Computed values

[DFT (r2SCAN)] ScHf13As14 [P63, hexagonal]: volume = 19.8 Å³/atom
[DFT (r2SCAN)] Mn2Fe2Rh5Hg3 [P4/mmm, tetragonal]: volume = 16.8 Å³/atom
[r2SCAN+rVV10] MoTeSe [C2/m]: volume = 23.7 Å³/atom
[DFT (r2SCAN)] KLaSiO4 [P21/c]: volume = 13.9 Å³/atom
[DFT (r2SCAN)] Rh5IrAs3 [Amm2]: volume = 14.7 Å³/atom
[DFT (r2SCAN)] CaSn3F12 [P1, triclinic]: volume = 16.8 Å³/atom
[DFT (r2SCAN)] ZnGeP2 [P-42c, tetragonal]: volume = 19.9 Å³/atom [measured: ZnGeP2 (I-42d): volume = 20.05 Å³/atom (diffraction)]
[DFT (r2SCAN)] Ti8N8H [F-43m, cubic], ISPIN = 1: volume = 9.1 Å³/atom
[DFT (r2SCAN)] WAl3 [C2/m]: volume = 15.0 Å³/atom
[r2SCAN+rVV10] CsNbWN4 [R-3m]: volume = 21.7 Å³/atom
[DFT (r2SCAN)] YNi6Ga4 [P-6m2, hexagonal]: volume = 13.5 Å³/atom
[DFT (PBEsol)] RbZr6O12 [R-3, rhombohedral]: volume = 14.7 Å³/atom